Computed values

- Pb3SnSTe3 in R3m, -2% uniaxial strain along [0001]: PET-OMAD-S (machine-learned potential) volume per atom 30.6 Å3/atom
- beta-TaNO in P2_1/c, #14, -1% (001) biaxial strain: PET-MAD-S 1.6 (machine-learned potential) volume per atom 10.6 Å3/atom [experimental value: unstrained TaNO (P21/c): volume 10.76 Å³/atom (diffraction)]
- KRbTe in F-43m, #216: r2SCAN+rVV10 volume per atom 48.0 Å3/atom
- MgGeF4 in Amm2, #38: DFT-PBEsol volume per atom 11.8 Å3/atom
- Zr3Se4Te2 in P3m1: optB88-vdW volume per atom 27.5 Å3/atom
- Cu5Ge in P2/m: DFT-HSE06 volume per atom 12.5 Å3/atom
- Ba2ZnIn in Fm-3m, #225: DFT-HSE06 volume per atom 37.3 Å3/atom
- WPt2Al in P4/mmm, #123: PET-OMAD-S (machine-learned potential) volume per atom 14.6 Å3/atom